DFT results

vdW-DF3-opt2 gives C2CdN2Se2 (P21/c) a mean atomic volume of 20.1 Å^3/atom.
MS2 gives H8N2ClF (F-43m) a mean atomic volume of 7.9 Å^3/atom.
PBEsol predicts that Zr3GeO8 (I-42m) (+0.8% uniaxial strain along [001]) has a mean atomic volume of 10.9 Å^3/atom. As measured, unstrained Zr3GeO8 (I-42m) has a volume of 10.91 Å³/atom (diffraction).
HSE06 gives CaPtPd2 (P4/mmm) a mean atomic volume of 17.1 Å^3/atom.
HSE06 gives Ir2B3 (P63/mmc) a mean atomic volume of 10.0 Å^3/atom.
r2SCAN+D3(BJ) gives dizirconium silicide (I4/mcm) a mean atomic volume of 19.1 Å^3/atom. Experimentally, it has a volume of 19.39 Å³/atom (diffraction).
PBEsol gives Cs2Li2HfS4 (C222) a mean atomic volume of 27.8 Å^3/atom.
PBEsol gives Fe6Ga2N (P4/mmm) (+2.4% biaxial strain in the (001) plane) a mean atomic volume of 10.9 Å^3/atom.
PET-OMat-S (machine-learned potential) gives Pb3CdSSe3 (P4mm) a mean atomic volume of 27.9 Å^3/atom.
HSE06 gives BaCa3S4 (Cmmm) a mean atomic volume of 25.6 Å^3/atom.
PET-OMat-S (machine-learned potential) gives Pt2AgAuGa4 (Pm) (-1% biaxial strain in the (010) plane) a mean atomic volume of 17.3 Å^3/atom.
GFN1-xTB (tight binding) gives 4H-germanium a mean atomic volume of 24.4 Å^3/atom. In experiments on Ge (Fd-3m), the volume is 22.64 Å³/atom (298 K, diffraction).
r2SCAN+D3(BJ) predicts that C10H6In2F4N4 (C2/m) has a mean atomic volume of 12.2 Å^3/atom.
TM gives Ti3GeO (Pm-3m) (remark: doubtful) a mean atomic volume of 13.7 Å^3/atom.
r2SCAN-L gives rutile tantalum(IV) oxide (-3.6% biaxial strain in the (110) plane) a mean atomic volume of 11.1 Å^3/atom. In the lab, unstrained TaO2 (I41/a) shows a volume of 11.31 Å³/atom (diffraction).
rev-vdW-DF2 gives Sr2AuAl (Amm2) a mean atomic volume of 30.9 Å^3/atom.
HSE06 gives LiHfPd2 (Fm-3m) a mean atomic volume of 16.1 Å^3/atom.
r²SCAN gives Mo2RuCo3 (R-3m) a mean atomic volume of 12.9 Å^3/atom.
SevenNet-l3i5 (machine-learned potential) predicts that Pb7S5Se2 (R-3m) (at 4 GPa) has a mean atomic volume of 26.1 Å^3/atom.
rVV10 gives CTe2 (Ibam) (started as Ibam) a mean atomic volume of 32.8 Å^3/atom.
MACE-MPA-0 (machine-learned potential) gives LaNiGe (P63/mmc) a mean atomic volume of 21.6 Å^3/atom.
PET-OMat-S (machine-learned potential) predicts that Mg3ScTe4 (Cmmm) has a mean atomic volume of 26.7 Å^3/atom.
PBEsol predicts that BaYCuS2Te (Cmcm) has a mean atomic volume of 26.4 Å^3/atom.
PBEsol gives Hf4GaO8 (F-43m) (-0.5% biaxial strain in the (001) plane) a mean atomic volume of 14.8 Å^3/atom.